Computed values

Crystal  Space group  System  Functional  Remark  Conduction band minimum below the vacuum level [eV]  experiment
wurtzite CdO  P63mc  (10-10) face, 12.6 Å film  PBE+D3(BJ)  -  5.21  -
PbSe  Cmcm  sheet, 1 layer  rev-vdW-DF2  -  3.30  PbSe (Fm-3m): electron affinity 4.2 eV
ordered As2S1.5Se1.5  Cm  sheet, 2 layers  r2SCAN+rVV10  doubtful  4.23  -
ordered Al0.25Ga0.75As  Cm  (010) face, 7.9 Å film  LDA  -  4.10  -
monoclinic HfO2  P21/c  (010) face, 10.3 Å film  PBEsol  -  1.78  HfO2 (phase not stated): electron affinity 2.5 eV
zinc-blende CuBr  -  (110) face, 3.9 Å film  PBEsol  -  3.23  -
InGaSSe  P3m1  sheet, 4 layers  HSE06@PBE  doubtful  5.12  -
BiSbSe2Te  R3m  sheet, 1 layer  PBEsol+D3  -  4.55  -
Sc2Se2Te  R-3m  sheet, 3 layers  rev-vdW-DF2  -  4.80  -
ordered GaSe0.5S0.5  -  neutral sulfur-on-selenium antisite (S_{Se}) in a sheet, 32-atom cell  HSE06  -  3.62  -
ordered In0.5Ga0.5Se  -  sheet  PBEsol  doubtful  4.68  -
MgAu2SiS4  Pmn21  sheet, 1 layer  HSE06@PBE  doubtful: the step to a band edge, which was taken from another method's bands, may not hold here  3.05  -
MgCdZn2S4  R3m  (11-20) face, 9.8 Å film  vdW-DF-cx  -  3.39  -
ferroelectric LiTaO3  -  (11-20) face, 5.2 Å film  PBEsol  -  2.39  -
ZnGa2P2I2  -  sheet  HSEsol  doubtful  3.50  -
InGa2AlP4  Cm  (010) surface, 4.0 Å film  PBE0@PBE  -  3.07  -
2H-InAs  -  (11-20) face, 8.6 Å film  PBEsol+D3(BJ)  -  4.07  InAs (F-43m): electron affinity 4.9 eV
zinc-blende GaBi  F-43m  (110) surface, 9.0 Å film  PBE  -  3.94  -
wolframite-type ZnWO4  -  (001) face, 5.0 Å film  HSE06@PBE  -  3.37  -
ordered W0.25Mo0.75O3  Amm2  sheet, 1 layer  rev-vdW-DF2  doubtful  8.19  -
HfZrO4  P21/c  (010) surface, 7.3 Å film  PBEsol  -  3.89  -
stishovite (SiO2)  P42/mnm  (100) face, 6.3 Å film  WC  -  3.97  SiO2 (amorphous): electron affinity 0.9 eV (298 K)
delta-GaSe  -  sheet, 2 layers  r2SCAN+D3(BJ)  -  3.66  GaSe (phase not stated): electron affinity 3.35 eV
rutile SnO2  -  (101) face, 10.8 Å film  revPBE+D3(BJ)  -  6.47  SnO2 (P42/mnm): electron affinity 4.8 eV